formula & symmetry & case & functional & remark & volume [Å³ per atom] & measured \\
\hline
CuHf$_4$Sc & P4/mmm & - & PET-MAD-S 1.6 (machine-learned potential) & - & 20.9 & - \\
Co$_3$Ta & I4/mmm & - & BEEF-vdW & - & 12.4 & Co3Ta (Pm-3m): volume 12.36 Å³/atom (diffraction) \\
Sn$_5$C$_3$ & R3m & - & DFT (PBEsol) & - & 20.0 & - \\
Mg$_2$Ca$_6$C & Fm-3m & - & DFT (PBEsol) & - & 31.2 & - \\
PbSr$_3$S & Pm-3m & - & DFT (PBEsol) & - & 35.3 & - \\
C3 In1 Lu1 N6 & R3c & - & rev-vdW-DF2 & - & 14.9 & - \\
ordered Ge$_{0.25}$Si$_{0.75}$O$_2$ & Cmmm & - & PET-OMAD-S (machine-learned potential) & - & 8.2 & - \\
BSe & Fmm2 & - & r2SCAN+D3(BJ) & - & 16.4 & - \\
BaZnO2 & Cmcm & - & r2SCAN meta-GGA & - & 15.5 & BaZnO2 (P3121): volume 17.00 Å³/atom (diffraction) \\
Cd3Mg2SeTe4 & I-4m2 & at 4 GPa & DFT (PBEsol) & - & 29.7 & - \\
NbInO$_3$ & P4mm & - & r2SCAN meta-GGA & doubtful: it relaxed to a cell whose proportions differ from the given one's by over 8% & 15.6 & - \\
zinc-blende MnTe & - & - & SCAN & - & 31.8 & MnTe (P63/mmc): volume 25.70 Å³/atom (300 K, diffraction) \\